Q: What does DFT (r2SCAN) give for La5Rh4P (Immm)?
A: The total magnetic moment per atom is 0.00 μ_B/atom.

Q: What does DFT (r2SCAN) give for SnZnIrLaSi (P4/nmm)?
A: The total magnetic moment per atom is 0.00 μ_B/atom.

Task: estimate the DFT (r2SCAN) result for IrRhP (F4̄3m).
Answer: total magnetic moment per atom 0.00 μ_B/atom

Task: estimate the DFT (r2SCAN) result for bcc Fe (Im3̄m).
Answer: total magnetic moment per atom 2.65 μ_B/atom
When it is measured, the saturation moment per atom is 2.22 μB (magnetization).

Task: estimate the DFT (r2SCAN) result for TaThN₃ (R3c).
Answer: total magnetic moment per atom 0.00 μ_B/atom

Q: What does DFT (r2SCAN) give for LaBiP₂O₈ (I4̄m2)?
A: The total magnetic moment per atom is 0.00 μ_B/atom.

Task: estimate the DFT-PBE result for MgLa₃ (Pm3̄m).
Answer: total magnetic moment per atom 0.00 μ_B/atom

Q: What does r²SCAN+rVV10 give for VCu₂LiSe₄ (P4̄2m)?
A: The total magnetic moment per atom is 0.00 μ_B/atom.

Task: estimate the DFT-PBE result for Cu₄CsS₃ (P4/mmm).
Answer: total magnetic moment per atom 0.00 μ_B/atom

Q: What does DFT-PBE give for Ir₄LiKB₄ (P4/mmm)?
A: The total magnetic moment per atom is 0.00 μ_B/atom.

Task: estimate the DFT (r2SCAN) result for PbRh₆As₄ (P6̄m2).
Answer: total magnetic moment per atom 0.00 μ_B/atom

Task: estimate the optB86b-vdW result for NbS₃ (P2₁/m).
Answer: total magnetic moment per atom 0.00 μ_B/atom

Q: What does DFT (r2SCAN) give for Hf₅GaN₆ (R3̄m)?
A: The total magnetic moment per atom is 0.00 μ_B/atom.

Task: estimate the DFT (r2SCAN) result for Au₂Ac₃Si₂ (Imm2).
Answer: total magnetic moment per atom 0.00 μ_B/atom

Q: What does r²SCAN+rVV10 give for Pd₃Ca₂Ge (R3̄m)?
A: The total magnetic moment per atom is 0.00 μ_B/atom.

Task: estimate the r²SCAN+rVV10 result for ZrThLu₂Sb₂ (C2/m).
Answer: total magnetic moment per atom 0.00 μ_B/atom